DFT results

r²SCAN run on IrP₃Si₃ (Cmc2₁) finished: ΔE_f = -0.48 eV/atom
G0W0 with the Bethe-Salpeter equation (from r2SCAN) run on AlNaS₂ (I4/mcm) finished: lowest direct exciton energy (G0W0+BSE) = 5.26 eV, calculated E_b of the optical-gap exciton = 0.25 eV
GGA-PBE run on KI (potassium iodide) (Pm3̄m) finished: density = 3.37 g/cc, decomposition energy (negative if stable) = 70 meV per atom, cohesive energy (E_coh) = 2.52 eV/atom [observed: KI (NaCl structure, Fm-3m): cohesive energy = 2.71 eV per atom; KI (cubic, Fm-3m): density = 3.13 g/cm³ (specific gravity)]
r2SCAN+rVV10 run on As₇Sb (Pm) finished: V/N = 24.5 Å^3/atom
r2SCAN+U run on MnO₂V (R3̄m) finished: V/N = 10.5 Å^3/atom
r2SCAN+rVV10 run on F₆Ni₂Sn (P3̄1m) finished: density = 4.79 g/cc, decomposition energy (negative if stable) = 57 meV per atom, cohesive energy (E_coh) = 4.34 eV/atom
r2SCAN+rVV10 run on Br₉Rb₇ (P2/m) finished: total magnetic moment per atom = 0.00 μB per atom
r2SCAN+U+rVV10 run on pyrochlore iron(III) fluoride finished: V/N = 17.2 Å^3/atom [observed: volume = 17.20 Å³/atom (diffraction)]
HSE run on NaO₂Pr (I4₁/amd) (remark: 4f levels left out) finished: calculated bandgap energy = 4.82 eV
HSE run on LiF (lithium fluoride) (P6₃/mmc) finished: calculated bandgap energy = 11.39 eV [observed: LiF (NaCl structure, Fm-3m): band gap = 13.6 eV]
r²SCAN run on Fe₂VO₄ (vanadium ferrite) (Imm2) finished: V/N = 10.5 Å^3/atom
r2SCAN+U run on Ca5Mn4O10 (P-1) finished: ΔE_f = -2.61 eV/atom
HSE run on Lu₂O₃ (lutetia) (Pnma) finished: total magnetic moment per atom = 0.00 μB per atom
r²SCAN run on TbNbO₄ (terbium niobate) (Imm2) finished: density = 3.95 g/cc
r²SCAN run on F₄LiMoN₂ (I4̄) finished: density = 3.16 g/cc, cohesive energy (E_coh) = 4.57 eV/atom, total DOS at the Fermi energy = 0.16 per eV per atom
GGA-PBE run on Cs3SbS3 (R3c) finished: density = 3.53 g/cc, decomposition energy (negative if stable) = 13 meV per atom, cohesive energy (E_coh) = 2.99 eV/atom
r²SCAN run on Gd₅Rh₃ (P6₃/mcm) finished: V/N = 23.8 Å^3/atom
r²SCAN run on Ir₂K₃La₂O₁₂ (P4̄) finished: V/N = 16.1 Å^3/atom
r²SCAN run on α-iron(III) oxide (R3̄c) finished: V/N = 10.0 Å^3/atom [observed: volume = 10.09 Å³/atom (diffraction)]
r²SCAN run on YMnNi (Pnma) finished: total magnetic moment per atom = 1.29 μB per atom
r2SCAN0 run on vacancy-ordered double perovskite cesium hafnium chloride finished: calculated bandgap energy = 6.66 eV [observed: optical gap = 5.6 eV (powder, photoluminescence excitation maximum of the intrinsic 375 nm emission)]
GGA-PBE run on As₂Co₂MnNb (I4̄2d) finished: density = 7.63 g/cc, decomposition energy (negative if stable) = 40 meV per atom, cohesive energy (E_coh) = 4.82 eV/atom, total DOS at the Fermi energy = 0.42 per eV per atom
r²SCAN run on tetragonal Ni₃O₁₀Pr₄ finished: ΔE_f = -2.60 eV/atom
r2SCAN+D4 run on I₇Nb₃ (P1̄) finished: V/N = 34.5 Å^3/atom
GGA-PBE run on BaSn (Cmcm) finished: ΔE_f = -0.72 eV/atom
HSE run on PaRu₂Tl (Fm3̄m) finished: calculated bandgap energy = 0.00 eV
r2SCAN+rVV10 run on CsCaCl₃ (cesium calcium chloride) (R3̄m) finished: total magnetic moment per atom = 0.00 μB per atom
GGA-PBE run on LiCuSe (P63mc) finished: density = 5.17 g/cc, decomposition energy (negative if stable) = 45 meV per atom, cohesive energy (E_coh) = 3.23 eV/atom
r2SCAN+U run on Be₂CrLiO₄ (R3̄m) finished: ΔE_f = -2.66 eV/atom
r2SCAN+U+rVV10 run on Cl₆CoK₂ (I4/mmm) finished: maximum local magnetic moment = 1.36 μ_B, spontaneous magnetization = 0.00 T, energy of the lowest non-ferromagnetic order relative to the ferromagnetic state = -2 meV per magnetic atom
r2SCAN+U run on Ba2Co2O5 (C2/c) finished: ΔE_f = -2.00 eV/atom
r2SCAN+rVV10 run on AlKNi₂O₆ (P1) finished: calculated bandgap energy = 2.02 eV